Crystal	Symmetry	System	lab value	Method	Remark	Result
Al$_{8}$Ga$_{2}$P$_{4}$Sb$_{5}$As	C2, No. 5	-	-	M06	-	calculated direct gap E$_{g}$,dir 1.946 eV
Bi$_{3}$InAu$_{2}$	P4/mmm, No. 123	-	-	DFT-PBEsol	-	calculated band gap E$_{g}$ 0.00 eV
ScRuAl5	P4/mmm	-	-	PBEsol+SOC	-	calculated band gap E$_{g}$ 0.00 eV
ZrFeCoIn	F-43m	-	-	DFT-r2SCAN	-	min. optical phonon freq. at Γ (imag. as negative) 199.7 cm⁻¹
CeCo3B2	P6/mmm	-	a = 5.058 Å (298 K)	DFT-PBEsol	-	cell parameter a 4.964 angstrom; unit-cell parameter c 2.995 angstrom; D$_{calc}$ 8.796 g/cm^3; average nearest-neighbor distance ⟨d$_{NN}$⟩ 2.205 angstrom
Pt$_{3}$Ti$_{5}$	P$\bar{4}$m2, No. 115	-	-	WC	doubtful: it includes the strain energy of another functional's geometry	enthalpy of formation -0.84 eV per atom
Ta4W2Mo3	P-3m1	-	-	EAM (force field)	-	VRH shear modulus G 99.77 GPa; Young's modulus (Voigt–Reuss–Hill average) 261.8 GPa; c$_{11}$ 372.8 GPa; c$_{12}$ 168.3 GPa; c$_{13}$ 158.3 GPa; c$_{33}$ 374.9 GPa
GaAlSe$_{2}$Te	R3m, No. 160	at 8 GPa	-	r2SCAN+D3(BJ)	-	cell parameter a 3.633 angstrom; unit-cell parameter c 53.49 angstrom; D$_{calc}$ 6.229 g/cm^3; average nearest-neighbor distance ⟨d$_{NN}$⟩ 2.547 angstrom; ⟨d⟩ from the Al site to its 6 NNs 2.593 angstrom
Hg$_{4}$SSe$_{2}$Te	R3m, No. 160	-	-	Stillinger-Weber (force field)	without LO-TO splitting	top zone-centre optical mode 330 cm⁻¹
AgEuTeF	P4/nmm, No. 129	-	-	PBEsol+SOC	-	calculated band gap E$_{g}$ 0.00 eV
Br	Fmmm, No. 69	-	-	HSE06+D3	-	calculated band gap E$_{g}$ 1.80 eV
CeMg2Si2-type Pd$_{2}$BaAs$_{2}$	-	at 3 GPa	-	optPBE-vdW	-	DOS within ~0.2 eV of E$_{F}$ 0.426 states/eV per atom; enthalpy difference with respect to the I4/mmm structure 6.30 meV atom⁻¹
MgLa3S	Pmmm	-	-	r2SCAN+rVV10	-	DOS within ~0.2 eV of E$_{F}$ 0.883 states/eV per atom
Au$_{2}$CsPO$_{4}$	I$\bar{4}$2m, No. 121	-	-	DFT-r2SCAN	-	strong-absorption onset (α = 10 μm⁻¹) 2.607 eV; reflectivity R(λ = 589 nm) 15.70 %; n(589 nm) 2.291; imaginary part of the refractive index at 589 nm 0.199; n(193 nm) 2.118; imaginary part of the refractive index at 193 nm 0.794
Ni$_{7}$Co$_{2}$Fe$_{3}$	C2, No. 5	+2% biaxial strain in the (001) plane	-	DFT-PBEsol	-	magnetic moment per atom 1.33 μB per atom
LaBaNO	R3m, No. 160	-2.4% biaxial strain in the (0001) plane, other dimensions held	-	DFT-PBEsol	-	hole conductivity effective mass (directional harmonic mean) 1.016 m_0; E$_{strain}$ 17.56 meV atom⁻¹; mean in-plane stress σ$_{∥}$ (positive = tensile) -6.162 GPa
Ag$_{2}$CaSe$_{2}$	P$\bar{3}$m1, No. 164	-	-	DFT-r2SCAN	-	cell parameter a 4.336 angstrom; unit-cell parameter c 7.122 angstrom; D$_{calc}$ 5.925 g/cm^3; average nearest-neighbor distance ⟨d$_{NN}$⟩ 2.795 angstrom
CaSrBa$_{2}$P$_{2}$O	Cmcm, No. 63	-	-	DFT-PBEsol	-	CBM effective mass 0.18 m_0
SnMg$_{6}$O$_{8}$	Fm$\bar{3}$m, No. 225	+1.5% biaxial strain in the (001) plane	-	LAK	-	CBM effective mass 0.35 m_0
ScP	Fm$\bar{3}$m, No. 225	on the lattice of GaP	-	DFT-PBEsol	-	incompressibility 148 GPa
CsCrSb2S7	C2	-	-	SevenNet-l3i5 (machine-learned potential)	-	incompressibility 10 GPa
MnSrP	P4/nmm, No. 129	at 4.5 GPa	-	DFT-PBEsol	-	atomic volume 19.5 A^3/atom
L12 Pt$_{3}$Fe	Pm$\bar{3}$m, No. 221	at 10 GPa	Pt3Fe (Pm-3m) at ambient pressure: volume = 14.42 Å³/atom (diffraction)	DFT-r2SCAN	not the ground state	atomic volume 14.2 A^3/atom
monoclinic K2Cd2STeSe	Cm, monoclinic	-	-	DFT-r2SCAN	-	CBM effective mass 0.23 m_0